Formula & Symmetry & Case & Functional & Result & lab value \\
\hline
Hf3ZrO8 & P-4m2 & - & DFT-PBE & atomic volume 11.4 Å^3/atom & - \\
Cs2Al2Br3F3 & R3m & on the lattice of Cs2Tl2Br3F3 & DFT (LDA) & avg. NN distance rNN 2.441 angstrom; mean distance d_avg of the 3 nearest atoms from the Al site 2.191 angstrom & - \\
InAl2N3 & P3m1 & - & DFT-PBEsol & density ρ 4.835 g/cm^3; avg. NN distance rNN 1.922 angstrom; lattice constant a 3.229 angstrom; unit-cell parameter c 8.018 angstrom; mean distance d_avg of the 4 nearest atoms from the In site 2.103 angstrom & - \\
WTi4C5 & R-3m & +3% biaxial strain in the (10-10) plane, other dimensions held & DFT-PBE & avg. NN distance rNN 2.183 angstrom; d_min(W–first shell) 2.190 angstrom; maximum distance from W to its first-shell neighbors 2.216 angstrom & - \\
ε-AuSn2 & - & +1.5% biaxial strain in the (001) plane & DFT-PBE & lattice constant a 7.157 angstrom; length of lattice vector b 7.268 angstrom; unit-cell parameter c 11.93 angstrom; density ρ 9.298 g/cm^3; avg. NN distance rNN 2.815 angstrom; d_min(Au–first shell) 2.814 angstrom & AuSn2 (Pbca): a = 6.909, b = 7.037, c = 11.789 Å (diffraction, on the paper's own axes); unstrained AuSn2 (ε, orthorhombic, Pbca): density = 10.07 g/cm³ \\
zinc-blende GaAs & - & - & AM05 & incompressibility 68 GPa & bulk modulus = 78.4 GPa (zincblende) \\
GaAlPSb & R3m & -1.5% biaxial strain in the (0001) plane & DFT-PBEsol & lattice constant a 4.038 angstrom; unit-cell parameter c 20.35 angstrom; density ρ 4.326 g/cm^3; avg. NN distance rNN 2.432 angstrom; d_min(Ga–first shell) 2.437 angstrom; maximum distance from Ga to its first-shell neighbors 2.632 angstrom & - \\
Fe8PtNi3 & P-3m1 & - & DFT-PBEsol & net spin moment 1.91 μB per atom & - \\